First-principles data

Task: estimate the HSE06 result for Ba2LaRuO6 in R-3 (remark: not the ground state).
Answer: calculated max. energy gap near EF 2.261 eV, calculated ε(lowest unoccupied) − ε(highest occupied) 2.261 eV and largest atomic spin magnetic moment 1.904 μB
Measurements on Ba2LaRuO6 (P-1) find an ordered moment of 1.96 μB (powder, for Ru, neutron diffraction).

Task: estimate the vdW-DF-cx result for Zr2VCN2 in P3m1.
Answer: electronic DOS in a window of about ±0.4 eV centered on the Fermi energy 0.429 states/eV per atom

Q: What does r²SCAN give for the (010) surface of Hf2TiMoN2 in Amm2 (7.5 Å film)?
A: The average distance from each atom to its closest neighbor is 2.122 Å, the vertical distance between the film's topmost and bottommost nuclei is 6.439 Å and the minimum nearest-neighbour distance is 2.047 Å.

Q: What does mTASK give for a (010)-oriented Y2BiSbO8 surface in Cmmm (7.2 Å slab)?
A: The electron affinity χ is 5.3 eV.

Task: estimate the GGA-PBEsol result for a (11-20)-oriented YFeGe2 surface in R-3m (6.0 Å slab) (remark: not the ground state).
Answer: surface energy γ 1.5 J/m2

Task: estimate the LDA result for a (100)-oriented bismuth cobaltate surface in Pnma (10.9 Å slab).
Answer: vacuum work function 5.1 eV

Task: estimate the HSE06 result for W_Ta in TaNbCo3Cu in Amm2 (site fraction 1/6) (remark: doubtful: the cells may differ in a second way, such as a distortion that only some of them made, so their differences needn't come from the stated change).
Answer: electronic DOS in a window of about ±0.4 eV centered on the Fermi energy 0.583 states/eV per atom

Task: estimate the GGA-PBEsol result for Hg2SnGeAsP3 in P1.
Answer: calculated band-gap energy 0.0 eV

Q: What does rVV10 give for NpOI in P4/nmm?
A: The lattice constant a is 4.064 Å, the c lattice constant is 9.076 Å, the density is 8.417 g/cm^3, the average distance from each atom to its closest neighbor is 2.703 Å and the average layer-to-layer distance is 9.076 Å.
When it is measured, a = 4.051, c = 9.193 Å (diffraction).

Task: estimate the r2SCAN+rVV10 result for a (110)-oriented TiMnPtAl surface in F-43m (6.3 Å slab).
Answer: vacuum work function 4.6 eV

Q: What does optB88-vdW give for a (10-10) film of Mg2Ir3Sb (about 8 Å thick (on the ordered crystal's own axes), with Cd for the outermost Mg)?
A: The vacuum work function is 4.8 eV.

Task: estimate the r2SCAN+D3(BJ) result for neutral V_Zr in ZrBr2I2 in P-1 (supercell of 30 atoms) (remark: doubtful: the result may have an error that comes from the set-up or the analysis).
Answer: average displacement of first-nearest-neighbor atoms away from the defect site -1.005 Å

Task: estimate the B3LYP result for neutral V_Na in sodium manganate(VII) in P21/c (supercell of 24 atoms) (remark: doubtful).
Answer: calculated max. energy gap near EF 1.655 eV

Q: What does LDA give for Sn_In (site 2 of 3) in In3PAs2 in P21 (site fraction 1/12) (remark: doubtful: it includes the strain energy of another functional's geometry)?
A: The substitution energy E_sub is 0.9 eV.

Q: What does HSE06 give for a (100)-oriented Ti2NbAl5 surface in I4/mmm (9.8 Å slab)?
A: The calculated band-gap energy is 0.0 eV.

Q: What does r²SCAN give for Ca2GaAl2 in C2/m?
A: The minimum nearest-neighbour distance is 2.641 Å.